DFT results

We ran DFT-PBEsol on a (001) film of AuO2 (about 7 Å thick, with Cu for the outermost Au) and found that its average nearest-neighbor distance is 1.967 Å, its out-of-plane distance between the outermost atoms is 4.934 Å and its substituent–host NN distance in the slab is 1.884 Å.
We ran DFT (r2SCAN) on hexagonal Al5BN6 (space group P-62m) and found that its calculated E_g is 2.68 eV.
We ran DFT (r2SCAN) on substitutional silver on the gold site in A15 Ti3Au (12.5% Ag doping) and found that its lattice parameter a is 5.091 Å, its ⟨d⟩ from the doped site to its 12 NNs is 2.860 Å and its volume change per atom is 0.186 %.
When FeSi-type RuSi (space group P213) is calculated with PET-MAD-S 1.6 (machine-learned potential), the cell volume per atom is 13.1 Å3/atom.
We ran PET-OMAD-S (machine-learned potential) on orthorhombic SrZn4Cu (space group Cmmm) and found that its E_f is -0.20 eV per atom.
We ran DFT (r2SCAN) on neutral oxygen in an interstitial position in α-LaC2 (24-atom supercell) and found that its density of electronic states g(E) within roughly 0.4 eV on either side of the Fermi level is 0.257 states/eV per atom.
When trigonal VGaSb (space group P3_112) is calculated with DFT-PBEsol, the density of electronic states g(E) within roughly 0.2 eV on either side of the Fermi level is 0.699 states/eV per atom, the spin polarisation near the Fermi level is 18.97 % and the largest atomic spin magnetic moment is 0.310 Bohr magnetons.
When orthorhombic NaLiAg2Cl4 (space group Pmm2) is calculated with DFT-PBE, the calculated largest gap near E_F is 2.236 eV and the calculated energy gap between occupied and unoccupied states is 2.236 eV.
We ran rev-vdW-DF2 on a 2D slab of hexagonal Ni2SbTe2 (space group P6_3/mmc) (1L) and found that its E_f is -0.19 eV per atom.
We ran DFT (r2SCAN) on the rhombohedral PdAu (11-20) surface (space group R-3m) (8.5 Å thin film) and found that its density of electronic states g(E) within roughly 0.2 eV on either side of the Fermi level is 0.930 states/eV per atom.
We ran DFT-PBEsol on a neutral silicon vacancy (site 1 of 4) in monoclinic SnSi4C5 (space group Cm) (30-atom supercell) and found that its total spin moment m_s of the cell is 2.007 Bohr magnetons and its largest atomic spin magnetic moment is 0.334 Bohr magnetons.
When substitutional barium on the actinium site (8-fold site) in rhombohedral LiAc4HgGe2 (space group R-3m) (6.25% Ba doping) is calculated with rev-vdW-DF2, the density of electronic states g(E) within roughly 0.4 eV on either side of the Fermi level is 0.862 states/eV per atom.
As measured, CdS (P63mc) has an electron affinity of 4.66 eV (photoemission ionisation energy minus band gap). When the (10-10) surface of wurtzite CdS (space group P63mc) (14.6 Å film) is calculated with DFT-PBE, the CBM depth below vacuum is 4.60 eV.
When the (0001) surface of Mn3Sn (space group P63/mmc) (8.6 Å film) is calculated with DFT-PBE, the surface energy is 1.56 J/m2.
When the rhombohedral PbSnTe2 (11-20) surface (space group R-3m) (9.0 Å thin film) is calculated with DFT-PBEsol, the CBM depth below vacuum is 3.98 eV.
We ran DFT-PBEsol on the hexagonal Y2Sc2Si3 (11-20) surface (space group P-6m2) (7.1 Å thin film) and found that its average nearest-neighbor distance is 2.638 Å, its slab thickness d between the centres of the outermost atoms is 5.304 Å and its shortest interatomic distance d_min is 2.482 Å.
We ran DFT-PBE on the C49 HfSi2 (001) surface (9.1 Å thin film) (remark: doubtful: it includes the strain energy of another functional's geometry) and found that its surface energy is 1.56 J/m2.
We ran DFT-PBE on a neutral gallium vacancy (site 2 of 2) in trigonal GaAlN2 (space group P3m1) (32-atom supercell) (remark: doubtful: the moment doesn't fit the electron count, so bands are partly filled on this k-mesh) and found that its total spin moment m_s of the cell is 1.73 Bohr magnetons and its largest atomic spin magnetic moment is 0.396 Bohr magnetons.
When tetragonal TaNb (space group P4/nmm) is calculated with PET-OMat-S (machine-learned potential), the C11 is 224.0 GPa, the C12 is 154.6 GPa, the C13 is 154.7 GPa, the C33 is 225.1 GPa and the C44 is -8.87 GPa.
When substitutional antimony on the silicon site in fluorite-type CoSi2 (on 1 of 16 sublattice sites) is calculated with optB88-vdW, the density of electronic states g(E) within roughly 0.4 eV on either side of the Fermi level is 0.319 states/eV per atom.
When orthorhombic Pb3S2Se (space group Imm2) is calculated with WC, the electron band mass is 0.15 m0.
We ran DFT (LDA) on the rhombohedral AgHF2 (11-20) surface (space group R-3m) (3.7 Å thin film) and found that its IP is 6.73 eV.
When the tetragonal RhCuAl2 (110) surface (space group P4/mmm) (4.2 Å thin film) is calculated with DFT-PBEsol, the surface energy is 1.64 J/m2.
When the tetragonal NiCuAl2 (110) surface (space group P4/mmm) (8.2 Å thin film) is calculated with WC (remark: doubtful: it includes the strain energy of another functional's geometry), the surface energy is 1.44 J/m2.